DFT results

According to TASK, CeAu2Mg (space group Fm-3m) (remark: doubtful) has an average band velocity magnitude at EF of 3.575 10⁵ m/s.
At the rev-vdW-DF2 level, Ru2ZrN (space group Cmmm) (remark: doubtful) shows an average band velocity magnitude at EF of 3.566 10⁵ m/s.
According to DFT (r2SCAN), HfAgGa2 (space group P4/mmm) (on the lattice of NbAgGa2) (remark: doubtful) has an average band velocity magnitude at EF of 7.668 10⁵ m/s.
According to SCAN, Pd2AgSn (space group P4/mmm) (on the lattice of Au2AgSn) (remark: doubtful) has an average band velocity magnitude at EF of 7.173 10⁵ m/s.
According to TPSS, LaScCu2 (space group Fm-3m) (remark: doubtful) has an average band velocity magnitude at EF of 2.856 10⁵ m/s.
At the r2SCAN-L level, Ca3Cd (space group Pm-3m) (remark: doubtful) shows an average band velocity magnitude at EF of 3.130 10⁵ m/s.
According to SG4, Sr2AgZn (space group P4/mmm) (remark: doubtful) has an average band velocity magnitude at EF of 4.401 10⁵ m/s.
At the LAK level, L12 Pt3Ag (space group Pm-3m) (+0.8% uniaxial strain along [001]) shows an average band velocity magnitude at EF of 4.066 10⁵ m/s, an energy relative to the unstrained structure of 0.265 meV/atom and a σ (uniaxial, tension positive) of 0.645 GPa.
At the DFT (r2SCAN) level, RhPt3 (space group P4/mmm) shows an average band velocity magnitude at EF of 3.257 10⁵ m/s, an arithmetic mean of the Voigt and Reuss shear moduli of 75.42 GPa, an E_VRH of 207.3 GPa, a stiffness matrix element C11 of 379.4 GPa, a stiffness matrix element C12 of 212.6 GPa and a stiffness matrix element C13 of 234.2 GPa. In experiments on RhPt3 (alloy, Fm-3m), the Young's modulus is 201.3 GPa (compiled from Darling).
At the r2SCAN-L level, Zr3Mg (space group Pmmm) (on the lattice of Zr3Zn) (remark: doubtful) shows an average band velocity magnitude at EF of 2.859 10⁵ m/s.
According to hybrid DFT (HSE06), PtZn2 (space group I4/mmm) (on the lattice of PtAu2) (remark: doubtful) has an average band velocity magnitude at EF of 9.757 10⁵ m/s.
According to LAK, LuO (space group P63/mmc) (on the lattice of ScO) (remark: doubtful) has an average band velocity magnitude at EF of 4.085 10⁵ m/s.
At the DFT (r2SCAN) level, Zr2MgAl (space group Cmmm) (on the lattice of Zr2ZnAl) (remark: doubtful) shows an average band velocity magnitude at EF of 3.222 10⁵ m/s.
At the hybrid DFT (HSE06) level, SrMgIrGa (space group R3m) (on the lattice of SrMgNiGa) (remark: doubtful) shows an average band velocity magnitude at EF of 5.209 10⁵ m/s.
According to hybrid DFT (HSE06), Ru2RhCo (space group P2/m) has an average band velocity magnitude at EF of 6.196 10⁵ m/s.
According to DFT (r2SCAN), LaEr2Al (space group P4/mmm) has an average band velocity magnitude at EF of 1.718 10⁵ m/s, a spin polarization near the Fermi level of -51.90 % and a largest atomic spin magnetic moment of 2.850 μB.
At the r2SCAN+rVV10 level, Au2PdIn (space group I-4m2) (remark: doubtful) shows an average band velocity magnitude at EF of 9.377 10⁵ m/s.
At the DFT (r2SCAN) level, SrCa2Ga (space group P4/mmm) (remark: doubtful) shows an average band velocity magnitude at EF of 4.378 10⁵ m/s.
According to vdW-DF2, 1T-PtTe2 (remark: doubtful) has an average band velocity magnitude at EF of 4.358 10⁵ m/s.
According to DFT (LDA), PdAg (space group Pmmn) (remark: doubtful) has an average band velocity magnitude at EF of 3.740 10⁵ m/s.
At the DFT (r2SCAN) level, CuAg2Pd (space group I4/mmm) (remark: doubtful) shows an average band velocity magnitude at EF of 10.47 10⁵ m/s.
At the hybrid DFT (HSE06) level, SrLaPd2 (space group P4/mmm) (remark: doubtful) shows an average band velocity magnitude at EF of 4.302 10⁵ m/s.
According to DFT (LDA), dhcp Pd has an average band velocity magnitude at EF of 2.481 10⁵ m/s and an energy relative to fcc of 13.19 meV/atom.
At the DFT (PBEsol) level, CaYIr2 (space group P4/mmm) (remark: doubtful) shows an average band velocity magnitude at EF of 6.711 10⁵ m/s.